WSSe (space group P-6m2) | SevenNet-0+D3(BJ) (machine-learned potential) | mean atomic volume 18.8 Å³/atom
Co2NiAl (space group P4/mmm) | r²SCAN | electronic density of states near the Fermi level (within about 0.2 eV) 0.648 states/eV per atom | Fermi-surface average of vF 2.561 10⁵ m/s | spin polarisation near the Fermi level -63.72 % | largest single-site spin moment (m_max) 1.686 μ_B
MgV3N (space group Pm-3m) | PBEsol | mean atomic volume 12.4 Å³/atom
Mn2AlB2 MAB phase, -2% uniaxial strain along [100] | HSE06 | mean atomic volume 8.7 Å³/atom [measured: unstrained Mn2AlB2 (Cmmm): volume = 9.35 Å³/atom (diffraction)]
NaCuS (space group P-6m2) | LDA | shear modulus (VRH average) 28.19 GPa | Young's modulus (Voigt–Reuss–Hill average) 73.08 GPa | C11 168.8 GPa | C12 82.88 GPa | C13 17.03 GPa
Au2Ge2BiSb (space group Pm), +1% uniaxial strain along [001], other dimensions held | HSEsol (remark: doubtful: it relaxed to a cell whose proportions differ from the given one's by over 8%) | computed bandgap energy 0.00 eV
LaGdY2Bi2 (space group C2/m) | HSE06 | magnetic moment 1.54 μB per atom
Cu2ZnSnSe2Te2 (space group Fmm2) | PET-OMAD-S (machine-learned potential) | shear modulus (VRH average) 20.95 GPa | Young's modulus (Voigt–Reuss–Hill average) 55.92 GPa | Voigt-Reuss-Hill Poisson ratio ν_VRH 0.335 | longitudinal sound velocity vl (polycrystalline) 3.765 km/s | transverse acoustic velocity vT in polycrystalline form 1.877 km/s | Debye temperature from elastic constants 213.6 K
ScW5 (space group Cmmm) | r²SCAN | lowest zone-center optical phonon frequency (negative if imaginary) 143.8 cm-1
PtSi (space group Pm-3m), on the lattice of RuSi | PBEsol (remark: without LO-TO splitting) | top zone-centre optical mode 239 cm-1
In2Ti2O7 (space group C2/m), -2% biaxial strain in the (001) plane | CAM-B3LYP+SOC | mean atomic volume 13.4 Å³/atom
Ba2IrNiO6 (space group Fm-3m), +3% biaxial strain in the (001) plane | PBEsol (remark: doubtful: two programs disagree under PBEsol) | magnetic moment 0.48 μB per atom
Sr2Au3Pb (space group R-3m) | optB88-vdW | mean atomic volume 25.8 Å³/atom
LiMn2IO6 (space group R3) | HSE06 | computed bandgap energy 2.35 eV
antiperovskite La3AlC | optB88-vdW | mean atomic volume 28.5 Å³/atom
CaAg2SnTe4 (space group I-42m) | SevenNet-l3i5 (machine-learned potential) | lowest zone-center optical phonon frequency (negative if imaginary) 15.60 cm-1
α-Ta2C, +1.6% biaxial strain in the (11-20) plane, other dimensions held | r²SCAN | computed bandgap energy 0.00 eV [measured: unstrained Ta2C (P-3m1): band gap = 0 eV (a metal, no gap)]
CsAgC2 (space group P4/mmm) | SevenNet-l3i5 (machine-learned potential) | enthalpy of formation 0.28 eV atom⁻¹
Nb2WMo (space group Pmmm) | PET-OMAD-S (machine-learned potential) | bulk modulus B 210 GPa
VPd (space group P4/nmm) | HSE06 | computed bandgap energy 0.00 eV
Ga7N2P2As3 (space group R3m), +1.5% biaxial strain in the (0001) plane | GFN1-xTB (tight binding) | energy relative to the unstrained structure 4.010 meV atom⁻¹ | average in-plane stress (σxx + σyy)/2 (tensile > 0) 2.054 GPa
In2Ga2SbAs3 (space group P4mm) | HISS (remark: doubtful: the cell and its end members may not have kept one structure) | alloy formation enthalpy from the P4/nmm parent compounds InGaSb2 and InGaAs2 3.956 meV atom⁻¹
BiSbAs2 (space group R3m) | LDA | lowest zone-center optical phonon frequency (negative if imaginary) 50.98 cm-1
K2CsOI (space group P4/mmm) | HSE06 | enthalpy of formation -1.27 eV atom⁻¹
ZrSi (space group F-43m) | r²SCAN | enthalpy of formation 0.34 eV atom⁻¹ [measured: ZrSi (phase not stated): formation enthalpy = -155 kJ/mol, or -0.802 eV/atom (298 K)]
ScZrN2 (space group P4/mmm), -1.5% uniaxial strain along [110] | PBEsol | lowest zone-center optical phonon frequency (negative if imaginary) 242.4 cm-1
CaLa2Mg (space group P4mm) | PBEsol | C13 20.91 GPa | C33 33.56 GPa | C44 25.08 GPa | isotropically averaged Drude plasma energy 3.552 eV | basal-plane Drude plasma energy ħω_p 3.827 eV | bare c-axis plasma frequency ωp,c 2.926 eV
Au2TeS3 (space group Cc) | PBEsol | lowest zone-center optical phonon frequency (negative if imaginary) 32.12 cm-1
TaZrCGe (space group P-6m2) | rev-vdW-DF2 | enthalpy of formation -0.72 eV atom⁻¹
Cs2KRhF6 (space group Fm-3m) | r²SCAN | lowest zone-center optical phonon frequency (negative if imaginary) 63.80 cm-1 | relative permittivity εr (electronic contribution, averaged over directions) 2.418 | orientationally averaged refractive index in the long-wavelength limit 1.555 | birefringence Δn (ne − no) 0.000
TiAgCo4 (space group F-43m) | r²SCAN (remark: doubtful) | mean atomic volume 12.7 Å³/atom
AgInS2 (space group C2/m) | evGW0@r²SCAN | computed bandgap energy 2.17 eV [measured: AgInS2 (phase not stated): band gap = 1.87 eV (approximate)]